Calculated properties

tetragonal SnIn2Ni2Sb (P-4m2, no. 115) was studied in HISS, where its density of states N(E) averaged over approximately E_F ± 0.2 eV equals 0.310 states/eV per atom.
Within r2SCAN+SOC, monoclinic CoZr2Si2 (C2/m, no. 12) (-3% uniaxial strain along [100], other dimensions held) is found to have a density of states N(E) averaged over approximately E_F ± 0.2 eV of 0.632 states/eV per atom.
Within r2SCAN meta-GGA, cubic Cr4MnCaSe8 (F-43m, no. 216) (+0.5% uniaxial strain along [111]) is found to have a calculated electronic band gap of 0.9 eV.
Within GGA-PBEsol, tetragonal GaAg2YS4 (I-4, no. 82) (on the lattice of ScAg2GaS4) (remark: without LO-TO splitting) is found to have a top zone-centre optical mode of 362 cm-1.
trigonal Pb2Cd2SeTe3 (P3m1, no. 156) (on the lattice of Cd2Hg2SeTe3) was studied in r2SCAN meta-GGA, where its calculated electronic band gap equals 1.0 eV.
Within r2SCAN+D3(BJ)-ATM, orthorhombic Ru3Mo (Pmmn, no. 59) is found to have a V/N of 14 A^3/atom.
Within HSE06 hybrid DFT, cubic Zn5Y (F-43m, no. 216) is found to have a V/N of 18 A^3/atom. As measured, Zn5Y (P6/mmm) has a volume of 17.00 Å³/atom (diffraction).
tetragonal CuTiGeSi (P4/nmm, no. 129) was studied in HSE06 hybrid DFT, where its minimum optical phonon frequency ω_min at the Γ point (imaginary modes negative) equals 100.7 cm-1.
monoclinic ordered Ga0.25Al0.75 (C2/m, no. 12) was studied in BEEF-vdW, where its V/N equals 17 A^3/atom.
Within vdW-DF3-opt2, hexagonal AgRbS (P63/mmc, no. 194) is found to have a V/N of 27 A^3/atom.
orthorhombic strontium metasilicate (P212121, no. 19) was studied in SevenNet-0+D3(BJ) (machine-learned potential), where its G_Hill equals 32.64 GPa, its VRH Young's modulus equals 82.22 GPa, its ν_VRH equals 0.259, its isotropic aggregate V_P equals 5.143 km/s, its transverse sound velocity v_t of the polycrystalline aggregate equals 2.931 km/s and its θ_D from elastic constants equals 399.5 K.
Within HSE06 hybrid DFT, monoclinic BiCoMgK3O6 (C2, no. 5) is found to have a net spin moment of 0.2 Bohr magnetons per atom.